DFT results

At the rVV10 level, CdPbSSe(11-20) surface in P3m1 (slab thickness = 6.1 Å) shows an ionization potential (IP) of 5.0 eV.
According to PET-OMAD-S+D3(BJ) (machine-learned potential), MgZn2Si3N6 in Cm has a formation energy from the elements of -0.8 eV per atom.
When ZrTiTe4 (P2/m) is measured, c = 6.55 Å (X-ray diffraction, on the paper's own axes). According to PBE+D3(BJ), ZrTiTe4 in P2/m has a cell parameter a of 6.447 Å, a lattice parameter b of 3.795 Å and a lattice constant c of 6.567 Å.
At the revPBE level, the neutral point defect V_{Mo} in Mo4ZrHf in F-43m (supercell of 24 atoms) shows a mean density of states in a window of roughly ±0.4 eV centred on E_F of 0.808 states/eV per atom.
According to PBE+D3(BJ), a free-standing 2D crystal of CoFeO4 in P2/m (layer number N = 1) has a work function φ of 7.5 eV.
At the DFT (r2SCAN) level, the point defect Hf_{K} in In4K in I4/mmm (1 of 5 replaced) (remark: doubtful: it includes the strain energy of another functional's geometry) shows a substitution energy of 2.8 eV.
At the DFT (r2SCAN) level, Ga substituting for Ge in chalcopyrite CdGeAs2 in I-42d (1 in 8) shows a cell parameter a of 5.959 Å, a lattice constant c of 11.37 Å, an average distance from the dopant site to its 4 nearest neighbors of 2.449 Å and a lattice volume change on a per-atom basis of -0.061 %.
According to DFT (r2SCAN), Al2CO(100) surface in Ima2 (slab thickness = 7.9 Å) (remark: doubtful: it includes the strain energy of another functional's geometry) has a surface energy per unit area of 1.7 J/m^2.